Calculated properties

Ca2LaRhO6 in P21/c by r²SCAN → slope of ln(magnetic moment) vs. ln(volume) 0.10, bulk modulus 124 GPa
VIr5Al4 in P4/mmm by r²SCAN → slope of ln(magnetic moment) vs. ln(volume) 3.71, bulk modulus 251 GPa
Gd4RuCd in F-43m, cubic by r²SCAN → slope of ln(magnetic moment) vs. ln(volume) 0.15, bulk modulus 57.6 GPa
Zr2AuAl3 in R-3m, rhombohedral by r²SCAN → slope of ln(magnetic moment) vs. ln(volume) 1.81, bulk modulus 134 GPa
La5Sc4 in I4/mmm, tetragonal by r²SCAN → slope of ln(magnetic moment) vs. ln(volume) 2.43, bulk modulus 32.1 GPa
V6NiGa in Pm-3, cubic by r²SCAN → slope of ln(magnetic moment) vs. ln(volume) 1.63, bulk modulus 194 GPa
Sc2NiPt9 in P4/mmm, tetragonal by r²SCAN → slope of ln(magnetic moment) vs. ln(volume) 1.18, bulk modulus 223 GPa
Ca2LaNi2Pt7 in R-3m, rhombohedral by r²SCAN → slope of ln(magnetic moment) vs. ln(volume) 2.86, bulk modulus 158 GPa
HfVMn in Imma, orthorhombic by r²SCAN → slope of ln(magnetic moment) vs. ln(volume) 2.04, bulk modulus 113 GPa
Sc2RhAl3 in P63/mmc, hexagonal by r²SCAN → slope of ln(magnetic moment) vs. ln(volume) 1.51, bulk modulus 118 GPa
CoRhAs in Pnma by r²SCAN → slope of ln(magnetic moment) vs. ln(volume) 2.51, bulk modulus 201 GPa
Ni5IrCu2 in Immm, orthorhombic by r²SCAN → slope of ln(magnetic moment) vs. ln(volume) 1.53, bulk modulus 218 GPa
La3Co4Ga2 in C2/m, monoclinic by r²SCAN → slope of ln(magnetic moment) vs. ln(volume) 1.57, bulk modulus 72.1 GPa
Co2PdPt2 in C2/m, monoclinic by r²SCAN → slope of ln(magnetic moment) vs. ln(volume) 0.13, bulk modulus 207 GPa
Y2MnCoSi2 in P-4m2, tetragonal by r²SCAN → slope of ln(magnetic moment) vs. ln(volume) 1.23, bulk modulus 88.6 GPa
Ti5Al in Cmmm by r²SCAN → slope of ln(magnetic moment) vs. ln(volume) 4.33, bulk modulus 109 GPa
Fe2Ni in P-3m1, trigonal by r²SCAN → slope of ln(magnetic moment) vs. ln(volume) 0.55, bulk modulus 177 GPa [experiment: Fe2Ni (alloy, Fm-3m): bulk modulus = 101.6 GPa (298 K, adiabatic)]
La4FeO8 in Cmmm, orthorhombic by r2SCAN+U → slope of ln(magnetic moment) vs. ln(volume) 0.12, bulk modulus 134 GPa
Fe2IrPd in P4/mmm, tetragonal by r²SCAN → slope of ln(magnetic moment) vs. ln(volume) 0.49, bulk modulus 206 GPa
SrVO3 in I4/mcm by r2SCAN+U → slope of ln(magnetic moment) vs. ln(volume) 0.96, bulk modulus 174 GPa
LuNiO3 in Imma by r2SCAN+U → slope of ln(magnetic moment) vs. ln(volume) 1.31, bulk modulus 176 GPa
CoPd3 in I4/mmm, tetragonal by r²SCAN → slope of ln(magnetic moment) vs. ln(volume) -0.18, bulk modulus 175 GPa
FeSb2O6 in P42/mnm, tetragonal by r2SCAN+U → slope of ln(magnetic moment) vs. ln(volume) 0.04, bulk modulus 194 GPa
Ag7InF12 in R-3, rhombohedral by r²SCAN → slope of ln(magnetic moment) vs. ln(volume) -0.04, bulk modulus 40.3 GPa
Ti5P3 in P63/mcm by r²SCAN → slope of ln(magnetic moment) vs. ln(volume) 5.58, bulk modulus 156 GPa
AgMn2Te4 in Fd-3m, cubic by r2SCAN+rVV10 → slope of ln(magnetic moment) vs. ln(volume) 0.72, bulk modulus 53.0 GPa
nickel antimony sulfide in Pmn21, orthorhombic by r²SCAN → slope of ln(magnetic moment) vs. ln(volume) 4.72, bulk modulus 94.9 GPa
W3Cr in Fm-3m, cubic by r²SCAN → slope of ln(magnetic moment) vs. ln(volume) 9.50, bulk modulus 295 GPa
V5Te8 in C2/m, monoclinic by r2SCAN+rVV10 → slope of ln(magnetic moment) vs. ln(volume) 0.51, bulk modulus 53.4 GPa
V2Pd4Au3 in C2/m, monoclinic by r²SCAN → slope of ln(magnetic moment) vs. ln(volume) 1.31, bulk modulus 163 GPa
Y2MoCrSi2C in Cm, monoclinic by r²SCAN → slope of ln(magnetic moment) vs. ln(volume) 6.08, bulk modulus 124 GPa
Sr2Ca6Pt in Fm-3m, cubic by r²SCAN → slope of ln(magnetic moment) vs. ln(volume) 2.21, bulk modulus 17.6 GPa